Computed values

TiTaNb2Co4 (space group Amm2), +1.6% uniaxial strain along [001]
functional: PBEsol
density of states within about 0.2 eV of the Fermi level: 0.938 states/eV per atom
energy relative to the unstrained cell: 1.563 meV/atom
uniaxial stress, positive in tension: 2.368 GPa

Co4 Nb3 Ti1 (space group P4/mmm), biaxially strained by +2% in the (001) plane, cell otherwise fixed
functional: LDA
density of states within about 0.2 eV of the Fermi level: 1.695 states/eV per atom
spin polarisation near the Fermi level: -12.36 %
largest spin moment on one atom: 0.623 μB

Ga6SSe2Te6, sheet
functional: r2SCAN
density of states within about 0.2 eV of the Fermi level: 0.295 states/eV per atom

Ag1 Cu1 S2 (space group P21/c), (001) in-plane biaxial strain of +1.5%
functional: PBE
density of states within about 0.2 eV of the Fermi level: 0.396 states/eV per atom
energy relative to the unstrained cell: 1.838 meV/atom
mean in-plane stress, positive in tension: 1.044 GPa

Hf2 N3 Nb1 (space group P-3m1), under uniaxial strain of +3% in the [0001] direction
functional: r²SCAN+rVV10
density of states within about 0.2 eV of the Fermi level: 0.315 states/eV per atom

H2 La1 (space group P42/mnm)
functional: PBEsol+SOC
density of states within about 0.2 eV of the Fermi level: 0.505 states/eV per atom

TaNbSe8 (space group P422)
functional: LDA
density of states within about 0.2 eV of the Fermi level: 0.259 states/eV per atom

Sn (space group Fm-3m)
functional: r2SCAN
density of states within about 0.2 eV of the Fermi level: 0.506 states/eV per atom

Al1 Rh1 (space group Pm-3m), cell parameters taken from NiAl
functional: PBE
density of states within about 0.2 eV of the Fermi level: 0.221 states/eV per atom
mean Fermi velocity: 6.456 10⁵ m/s
shear modulus (Hill average): 135.9 GPa
Young's modulus (Hill average): 356.2 GPa
elastic constant C11: 454.1 GPa
elastic constant C12: 243.9 GPa

Co1 Fe1 Mn1 Ni1 (space group Pmm2), (001) in-plane biaxial strain of -1.6%
functional: r²SCAN+rVV10
density of states within about 0.2 eV of the Fermi level: 0.734 states/eV per atom
mean Fermi velocity: 3.298 10⁵ m/s
spin polarisation near the Fermi level: -40.24 %
largest spin moment on one atom: 3.209 μB

Mo4FeCoB4 (space group P4/m), -2% biaxial strain in the (110) plane
functional: PW91
density of states within about 0.2 eV of the Fermi level: 0.546 states/eV per atom
spin polarisation near the Fermi level: -20.02 %
largest spin moment on one atom: 1.770 μB

Hf1 N3 Ti1 Zr1 (space group P3m1)
functional: WC
density of states within about 0.2 eV of the Fermi level: 0.338 states/eV per atom

Ag1 W4 (space group Fmmm), (001) in-plane biaxial strain of +2.4%
functional: LAK
density of states within about 0.2 eV of the Fermi level: 0.538 states/eV per atom

Rh2 Ti1 W1 (space group P4/mmm), biaxially strained by +1.6% in the (001) plane, cell otherwise fixed
functional: PBEsol
density of states within about 0.2 eV of the Fermi level: 0.900 states/eV per atom
mean Fermi velocity: 3.715 10⁵ m/s
mean in-plane stress, positive in tension: 8.648 GPa

C15 SrIr2, (001) in-plane biaxial strain of -1%
functional: PBE
density of states within about 0.2 eV of the Fermi level: 1.002 states/eV per atom

Cr1 Hf2 N3 (space group P-6m2), at p = 4 GPa
functional: PBE
density of states within about 0.2 eV of the Fermi level: 0.451 states/eV per atom

Ag4 Pb1 Sb2 (space group R-3m)
functional: PBE
density of states within about 0.2 eV of the Fermi level: 0.232 states/eV per atom

HfRhGe (space group P-62m), +1% uniaxial strain along [0001]
functional: r2SCAN
density of states within about 0.2 eV of the Fermi level: 0.546 states/eV per atom
energy relative to the unstrained cell: 0.620 meV/atom
uniaxial stress, positive in tension: 1.483 GPa

TaWMoRu (space group F-43m), +2% biaxial strain in the (001) plane
functional: LAK
density of states within about 0.2 eV of the Fermi level: 0.650 states/eV per atom
mean Fermi velocity: 4.112 10⁵ m/s

Ni1 Pt1 (space group R-3m)
functional: PBE
density of states within about 0.2 eV of the Fermi level: 1.454 states/eV per atom
spin polarisation near the Fermi level: -67.82 %
largest spin moment on one atom: 0.848 μB
energy relative to the P4/mmm structure: 38.26 meV/atom
experimental value: Ni0.5Pt0.5 (alloy, Fm-3m): ordered moment = 0.28 μB (for Ni, magnetic diffuse neutron scattering)

As1 Cl2 Cu3 P2 (space group Fmm2), at p = 4.5 GPa
functional: PBE+U
density of states within about 0.2 eV of the Fermi level: 0.274 states/eV per atom

Mo1 N2 Ta1 (space group P-6m2)
functional: LDA
density of states within about 0.2 eV of the Fermi level: 0.403 states/eV per atom

Co3 Fe2 Pt3 (space group P-4m2), under uniaxial strain of +2.4% in the [001] direction
functional: PBEsol
density of states within about 0.2 eV of the Fermi level: 0.856 states/eV per atom
spin polarisation near the Fermi level: -58.01 %
largest spin moment on one atom: 2.955 μB

Bi3As5 (space group R3m), at 3 GPa
functional: TPSS
remark: doubtful
density of states within about 0.2 eV of the Fermi level: 0.064 states/eV per atom